YbB6 [Pm-3m]; PBE+D3; sound velocity, longitudinal 6.86 km/s; speed of sound (shear) 3.81 km/s; ΘD 535 K [measured: Debye temperature = 265 K (298 K, from elastic constants, derived from measured elastic constants)]
rock salt LiH; BEEF-vdW; calculated direct gap Eg^dir 3.47 eV
orthorhombic perovskite NaOsO3; r2SCANh; spin magnetic moment μS on the osmium atom 1.19 μ_B [measured: ordered moment = 1 μB (perovskite, for Os)]
NaBaP3O9 [P212121]; PBE0; calculated band gap 8.15 eV
V2CAs MAX phase; DFT (r2SCAN); volume per atom 11.8 Å^3/atom
B1 HfC; r2SCAN+rVV10; cell parameter a 4.631 Å [measured: a = 4.64 Å]
ErPt3 [Pm-3m]; optB88-vdW; volume per atom 17.2 Å^3/atom [measured: volume = 16.63 Å³/atom (diffraction)]
K2WO4 [C2/m]; r2SCAN+D3; formation energy per atom -2.39 eV/atom [measured: formation enthalpy = -1581 kJ/mol]